Simulation summary

Crystal; Space group; System; Theory; Result; experimental value
Ga3NbO14Ra3Si2; P321, No. 150; -; HSE06; calculated band gap E_g 5.1 eV; -
Pd4Zn3Si; P4/mmm; -; PBEsol; formation energy per atom -0.6 eV per atom; -
CdZn2O3; R3m; -; r2SCAN+rVV10; "G 21 GPa; E 60 GPa"; -
CsCl-type RhSc; -; -; r2SCAN; K_0 151 GPa; -
Be4N4Ti; P2/c, No. 13; V_N^0, nitrogen chemical potential at its upper limit; r2SCAN; energy of formation 3.3 eV; -
Al2BBe3Cu3Hg3Te12; I-4, No. 82; -; r2SCAN; "calculated density 6.20 g/cm^3; energy relative to competing phases 84 meV/atom; atomisation energy per atom 2.94 eV per atom"; -
α-LiAlO2; R-3m; (10-17) surface; r2SCAN; specific surface energy 1.3 J m⁻²; -
AlCuMg2Se4; I-42m, No. 121; -; r2SCANh; volume 24 Å3/atom; -
Pd3Te; Cmcm, No. 63; -; r2SCAN; "calculated density 10.65 g/cm^3; energy relative to competing phases 85 meV/atom; atomisation energy per atom 3.83 eV per atom; total density of states (TDOS) at E_F 0.41 per eV per atom"; -
CaO5Pt4; I4/m, No. 87; -; r2SCAN+rVV10; net magnetic moment μ 0.0 μB/atom; -
alpha-ditungsten carbide; P-3m1, No. 164; (01-11)-oriented surface; r2SCAN; specific surface energy 1.8 J m⁻²; -
AgO8Ta3; Ibam, No. 72; -; r2SCAN; K_0 219 GPa; -
B2MnRh; Amm2, No. 38; (111)-oriented surface, slab: large; RPBE; E_ads(O) from RPBE -0.33 eV; -
N6O2Si9; P21, No. 4; V_N^0, nitrogen chemical potential at its upper limit; r2SCAN; energy of formation 5.1 eV; -
CdHg2SSe2; Cmc21, No. 36; -; HSE06+D3; "calculated minimum direct energy gap 0.67 eV; bandgap calculated with spin–orbit coupling (SOC) 0.59 eV; calculated density 7.24 g/cm^3; energy relative to competing phases 23 meV/atom"; -
Hg(HF2)F·H2O; P21/m, No. 11; -; r2SCAN+rVV10; calculated band gap E_g 2.9 eV; -
Rh3Te8; R-3; (02-21) surface; RPBE; "E_ads(C) from RPBE 3.87 eV; RPBE E_ad(CH3) 1.11 eV; RPBE-calculated ΔE_ads(C) − ΔE_ads(CH3) 2.76 eV"; -
CuHf3InIr2Sb2; Imm2, No. 44; (010)-oriented surface; r2SCAN; specific surface energy 1.7 J m⁻²; -
PtTe2 (platinum ditelluride); P-3m1, No. 164; (0001)-oriented surface; r2SCAN+rVV10; ΔE_H* (functional used in this run) 0.54 eV; -
Mo2O13Tc2; Cmc21, No. 36; -; r2SCAN+U+rVV10; formation energy per atom -1.6 eV per atom; -
Ba3In2O5Cl2; I4/mmm; -; r2SCAN; volume 19 Å3/atom; volume 18.64 Å³/atom (diffraction)
Re2Si3; I4/mmm, No. 139; (112)-oriented surface; r2SCAN; specific surface energy 2.3 J m⁻²; -
C2CaO6Zn; Pmna, No. 53; -; PBE0; "calculated minimum direct energy gap 6.49 eV; calculated density 3.07 g/cm^3"; C2CaO6Zn (minrecordite, dolomite type, R-3): density 3.45 g/cm³ (specific gravity)
As2Mg2Sr; P-3m1, No. 164; -; HSE06; "valence band complexity factor N_v*K* from HSE06 1.6; smallest eigenvalue of the HSE06 hole effective mass tensor 0.58 m₀; m_h* in the heaviest direction (HSE06) 0.61 m₀; minimum vertical separation between the two highest valence bands near the VBM (HSE06) 0.01 eV; assured p-type complexity factor at the HSE06 level 1.6; assured m*_DOS,h (HSE06) 0.81 m₀"; -